DFT results

formula	space group	case	method	remark	result	expt.
Gd3TiO6	#1	-	r²SCAN+U	the magnetic order is undecided	magnetization M 0.67 μ_B/atom	-
Zn2NiO3	#164	-	HSEsol	-	calculated minimum vertical gap between the valence and conduction bands 3.09 eV; crystallographic density Dx 7.11 g cm⁻³; energy relative to the most stable decomposition products 80 meV/atom	-
Sr3AlWN5	#14	-	r²SCAN	-	crystallographic density Dx 5.46 g cm⁻³; energy relative to the most stable decomposition products 43 meV/atom; cohesive energy of the solid 5.32 eV/atom	-
ReB2-type MnB2	P63/mmc	-	r²SCAN	-	bulk modulus 261 GPa	MnB2 (P6/mmm): bulk modulus = 169.9 GPa (powder, X-ray diffraction in a diamond anvil cell)
Mg2(CH2O2N)(BO3)	#4	(10-1) slab	r²SCAN+rVV10	-	surface energy per unit area 0.66 J/m^2	-
alpha-chromia	-	-	HSE06	-	calculated minimum vertical gap between the valence and conduction bands 4.59 eV; crystallographic density Dx 5.25 g cm⁻³	density = 5.21 g/cm³ (corundum); Cr2O3 (corundum, R-3c): smallest direct gap = 3.2 eV (film, 300 K, UV-Vis-IR absorption)
MgGa2O2	#12	-	r²SCAN	-	atomic volume 15.9 Å³/atom	-
Nb2VS4	#51	-	r²SCAN+rVV10	-	calculated minimum vertical gap between the valence and conduction bands 0.19 eV	-
TiFe2	#194	-	r²SCAN	-	atomic volume 13.3 Å³/atom	-
AlGe5	#194	-	r²SCAN	-	ΔEf 0.27 eV/atom	-
dichromium nitride	#58	-	r²SCAN	-	max. atomic moment 2.12 μB; magnetization 0.00 T; unsigned degree of spin polarisation at EF 0.00 %; energy advantage of parallel spin alignment over the best alternative arrangement -264 meV per magnetic atom	-
GaTi2SbO8	#14	-	r²SCANh	-	atomic volume 10.6 Å³/atom	-
Sn2Sb2O5	P2/m	-	r²SCAN+rVV10	-	calculated energy gap 0.00 eV	-
Pt2InSb	P-6m2	-	r²SCAN+rVV10	-	ΔEf -0.56 eV/atom	-
Na2MgSc2Te5	C2/m	-	r²SCAN+rVV10	-	ΔEf -1.32 eV/atom	-
Cs3Ag3Bi2	#64	-	r²SCAN	-	ΔEf -0.31 eV/atom	-